{"compound": "AlB2-type BaGa₂", "method": "r2SCAN", "shear modulus [GPa]": 29, "Young's modulus [GPa]": 69}
{"compound": "Sr₃Ga₂P₄", "space_group": "C2/c, monoclinic", "method": "DD-RSH-CAM with spin-orbit coupling", "calculated excess of the least direct gap over the band gap by DD-RSH-CAM [eV]": 0.08}
{"compound": "BaMg₃Pb₉", "space_group": "C2/m, monoclinic", "method": "r2SCAN", "density [g/cm³]": 8.76, "energy above competing phases [meV/atom]": 42, "cohesive energy [eV/atom]": 2.68, "states at Fermi level [per eV per atom]": 0.36}
{"compound": "(103) CaMgAl surface", "space_group": "Imma, orthorhombic", "method": "r2SCAN", "surface energy [J/m2]": 0.85}
{"compound": "Ba₂PbSb₂O₈", "space_group": "R3̄m, rhombohedral", "method": "r2SCAN", "shear modulus [GPa]": 26, "Young's modulus [GPa]": 70}
{"compound": "β-PbTeO₃", "method": "HSE06+D3", "volume [Å³/atom]": 16.4, "experimental value": "PbTeO3 (C2/c): volume = 17.79 Å³/atom (diffraction)"}
{"compound": "Ag₃Cd", "space_group": "P4/mmm, tetragonal", "method": "r2SCAN", "density [g/cm³]": 10.04, "energy above competing phases [meV/atom]": 28, "states at Fermi level [per eV per atom]": 0.27}
{"compound": "Cs₂HfO₃", "space_group": "Cmcm, orthorhombic", "method": "HSE06", "formation energy [eV/atom]": -2.50}
{"compound": "TaPd₂₃Sb₁₂Te₁₂", "space_group": "R3, rhombohedral", "method": "r2SCAN", "volume [Å³/atom]": 21.4}
{"compound": "(110) Cu₄HfTe₄ surface", "space_group": "P4̄3m, cubic", "method": "r2SCAN+rVV10", "surface energy [J/m2]": 0.58}
{"compound": "Zr9O2N4", "space_group": "P-3c1", "method": "PBEsol", "bulk modulus [GPa]": 204}
{"compound": "Te₂SO₇", "space_group": "Pmn2₁, orthorhombic", "method": "r2SCAN+rVV10", "density [g/cm³]": 4.66, "energy above competing phases [meV/atom]": -46, "cohesive energy [eV/atom]": 4.04, "experimental value": "density = 4.61 g/cm³ (calculated from X-ray cell)"}
{"compound": "(110) CuMg₂GaS₄ surface", "space_group": "Pmn2₁, orthorhombic", "method": "r2SCAN+rVV10", "surface energy [J/m2]": 0.62}
{"compound": "(101̄1) Ta₂CuGa₃ surface", "space_group": "P6₃/mmc, hexagonal", "method": "PBEsol", "surface energy [J/m2]": 2.00}
{"compound": "WMoB", "space_group": "Fmmm", "system": "(100) surface", "method": "BEEF-vdW, on RPBE's structures", "adsorption energy of H by BEEF-vdW [eV]": -0.74, "adsorption energy of CO by BEEF-vdW [eV]": -2.38, "adsorption energy of H less that of CO by BEEF-vdW [eV]": 1.65}
{"compound": "CoPSe", "space_group": "Pbca, orthorhombic", "method": "r2SCAN+rVV10", "elongation of the equilibrium shape": 1.09, "flatness of the equilibrium shape": 1.398, "share of the equilibrium shape on its main form of face [%]": 42, "mean surface energy of the equilibrium shape [J/m²]": 1.27, "formation energy of a 5 nm particle [eV per atom]": -0.343, "sphericity of the equilibrium shape": 0.84}